Simulation summary

When VFeP [Pnma, #62] is calculated with r²SCAN, the mean atomic volume is 11.3 Å³/atom. Experimentally, N2Se2SCl (Pbca) has a volume of 21.30 Å³/atom (120 K, diffraction). We ran HSE06+D3 on N₂Se₂SCl [Pbca, #61] and found that its mean atomic volume is 20.4 Å³/atom. When FeCr₃TiTe₆ [R3, #146] is calculated with r²SCAN, the mean atomic volume is 24.1 Å³/atom. We ran r²SCAN on Sr₂ZnSiS₅ [Pnma, #62] and found that its mean atomic volume is 23.5 Å³/atom. When Ta2Te5 [C2/m] is calculated with r²SCAN+rVV10, the mean atomic volume is 27.2 Å³/atom. When ScZr6TiB16 [P6/mmm] is calculated with r²SCAN, the mean atomic volume is 10.0 Å³/atom. When TaCrC [P4/mmm, #123] is calculated with r²SCAN, the mean atomic volume is 11.8 Å³/atom. We ran r²SCAN+rVV10 on Cu₂SnO₅ [C2/c, #15] and found that its mean atomic volume is 10.6 Å³/atom. When Hf2Si3Bi2 [Cmcm] is calculated with r²SCAN+rVV10, the mean atomic volume is 21.5 Å³/atom. We ran r²SCAN on Li₆O₂(O₂) [C2/m, #12] and found that its mean atomic volume is 8.8 Å³/atom. When ZrC₂N₄ [P2₁/c, #14] is calculated with r²SCAN+rVV10, the mean atomic volume is 9.6 Å³/atom. When Sr₂Ag₂BiAs [Pmmn, #59] is calculated with r²SCAN+rVV10, the mean atomic volume is 27.0 Å³/atom. We ran r²SCAN on Ca₂RuTcO₆ [P2₁/c, #14] and found that its mean atomic volume is 11.4 Å³/atom. We ran r²SCAN+rVV10 on Tl2PdTe2 [Immm] and found that its mean atomic volume is 29.9 Å³/atom. We ran r²SCAN on ScNbO₃ [P1, #1] and found that its mean atomic volume is 11.6 Å³/atom. When Ca₂MgCdAs₂I₂ [P3m1, #156] is calculated with HSE06, the mean atomic volume is 31.6 Å³/atom.